With HSE06, we obtain for ClLi [P42/mnm, #136] a volume of 21.5 Å³/atom. In experiments on ClLi (Fm-3m), the volume is 17.00 Å³/atom (diffraction).
With MACE-MPA-0+D3(BJ) (machine-learned potential), we obtain for CdS3Te2Zn4 [Imm2, #44] a volume of 23.8 Å³/atom.
With r²SCAN+D3(BJ)-ATM, we obtain for delafossite CuO2Sc [R-3m, #166] a volume of 12.6 Å³/atom. When it is measured, the volume is 12.75 Å³/atom (diffraction).
Calculations on HfPt8 [I4/mmm, #139] with r2SCAN yield a volume of 15.6 Å³/atom.
With PBEsol, we obtain for SiU [Pnma, #62] a volume of 18.4 Å³/atom.
With r²SCAN+D3(BJ), we obtain for O2SSeTe2 [Pm, #6] a volume of 19.6 Å³/atom.
Calculations on CoIr5 [P2/m, #10] with PET-OMat-S (machine-learned potential) yield a volume of 13.9 Å³/atom.
With HSE06, we obtain for In3O4V [Imm2, #44] a volume of 19.3 Å³/atom.
With r²SCAN+D3(BJ), we obtain for SSb4Te5 [Cm, #8] a volume of 31.5 Å³/atom.
Calculations on PbFe2HfO6 [Pmn21] with r2SCAN (remark: not the ground state) yield a volume of 11.6 Å³/atom.
Calculations on Zr3NiIrPdAl3 [P-6] with r2SCAN yield a volume of 17.0 Å³/atom.
With PET-MAD-S 1.6 (machine-learned potential), we obtain for AgCuPt10 [Cm, #8] (remark: doubtful) a volume of 15.4 Å³/atom.
With MACE-MPA-0 (machine-learned potential), we obtain for BrCl3Cs2I2Ta [Fmm2, #42] a volume of 40.9 Å³/atom.
Calculations on H5K2N [Cm, #8] with B3PW91 yield a volume of 16.6 Å³/atom.
With r²SCAN+D3(BJ)-ATM, we obtain for CaNbO3 [R3c, #161] a volume of 12.3 Å³/atom.
With CHGNet 0.3.0 (machine-learned potential), we obtain for NbO [Pm-3m] a volume of 12.9 Å³/atom. When it is measured, the volume is 12.44 Å³/atom (diffraction).
With r2SCAN, we obtain for HgSTe3Zn3 [P3m1, #156] a volume of 27.9 Å³/atom.
With PBEsol, we obtain for Al4Ir3Rh [I4/mmm, #139] a volume of 13.3 Å³/atom.
Calculations on Ag2In [Pnma, #62] with r2SCAN yield a volume of 18.9 Å³/atom.
Calculations on AsPdRh [P-62m, #189] with MACE-MPA-0 (machine-learned potential) yield a volume of 15.2 Å³/atom.
With r2SCAN, we obtain for monoclinic Ba2BiO6Sb a volume of 15.7 Å³/atom. Experiment gives it a volume of 15.54 Å³/atom (diffraction).
Calculations on K4ZnSb2 [R-3m] with MACE-MPA-0 (machine-learned potential) yield a volume of 43.7 Å³/atom.
With PBEsol, we obtain for AgAl2Co2CuNi2 [Cmmm, #65] a volume of 11.9 Å³/atom.
Calculations on Br4HgTl2 [C2/m, #12] with r2SCAN yield a volume of 34.9 Å³/atom.